First-principles data

HSE06 predicts that CaGa₂Br₄ (Cmmm) has a calculated direct band gap of 2.70 eV.
r²SCAN gives GaAl3O6 (R3) a calculated direct band gap of 5.85 eV. Experimentally, GaAl3O6 (alloy, R-3c) has a band gap of 7.88 eV (film, XPS energy-loss onset).
HSE06+D3 gives CsSbO₂ (P2₁/m) a calculated direct band gap of 4.00 eV and a calculated density of 5.25 g/cm^3.
HSE06 predicts that NaBeF₃ (C2/c) has a calculated direct band gap of 9.64 eV.
HSE06 gives Y4CdCl12 (C2/m) a calculated direct band gap of 1.84 eV.
HSE06 gives double perovskite Sr₂ScSbO₆ (P2₁/c) a calculated direct band gap of 5.71 eV.
HSE06 predicts that Ra2PdZrO6 (R-3m) has a calculated direct band gap of 3.12 eV.
r²SCAN+rVV10 gives Cs2SiCl6 (Fm-3m) a calculated direct band gap of 3.71 eV.
r²SCAN+rVV10 gives ordered K₀.₅Na₀.₅MgAs (P4mm) a calculated direct band gap of 1.56 eV.
HSE06 predicts that As₄SeS₄ (C2/c) has a calculated direct band gap of 2.11 eV.
HSE06 predicts that BaSnO₂ (C2/c) has a calculated direct band gap of 2.81 eV.
HSE06 predicts that 15R-ZnS has a calculated direct band gap of 3.40 eV. Experiment gives ZnS (β, F-43m) a band gap of 3.54 eV (300 K).
HSE06 gives KCuSe (P6₃/mmc) a calculated direct band gap of 1.42 eV.
HSE06 gives GaI (Cmcm) a calculated direct band gap of 2.04 eV.
HSE06 predicts that Mg2CdAs2 (P3m1) has a calculated direct band gap of 0.95 eV, a calculated density of 4.75 g/cm^3 and an energy above the convex hull of competing phases of 27 meV atom⁻¹.
HSE06 gives CdTi(BO3)2 (P-31c) a calculated direct band gap of 4.50 eV.
HSE06 predicts that MoO₃·H₂O (P2₁/c) has a calculated direct band gap of 3.01 eV.
HSE06 gives InSeBr (R3m) a calculated direct band gap of 2.70 eV, a calculated density of 4.68 g/cm^3 and an energy above the convex hull of competing phases of 28 meV atom⁻¹. When InSeBr (CdCl2 type, R-3m) is measured, the density is 5.11 g/cm³ (experimental density, not X-ray).
HSE06 predicts that In2O2(C4O4) (C2/m) has a calculated direct band gap of 3.41 eV.
r²SCAN+D4 predicts that GeCl₂ (P3̄m1) has a calculated direct band gap of 2.99 eV.
HSE06 gives Mg3TeO6 (R3) a calculated direct band gap of 5.30 eV, a calculated density of 4.67 g/cm^3 and an energy above the convex hull of competing phases of 16 meV atom⁻¹. In the lab, Mg3TeO6 (rhombohedral Mg3TeO6 type, R-3) shows a density of 4.47 g/cm³ (X-ray density).
HSE06 gives BiMg₂InO₆ (R3) a calculated direct band gap of 2.83 eV, a calculated density of 6.66 g/cm^3 and an energy above the convex hull of competing phases of 12 meV atom⁻¹.
r²SCAN+U predicts that NiMnO2 (R-3m) has a calculated direct band gap of 2.80 eV.
HSE06 predicts that ZnGeTe₂ (P3m1) has a calculated direct band gap of 1.92 eV.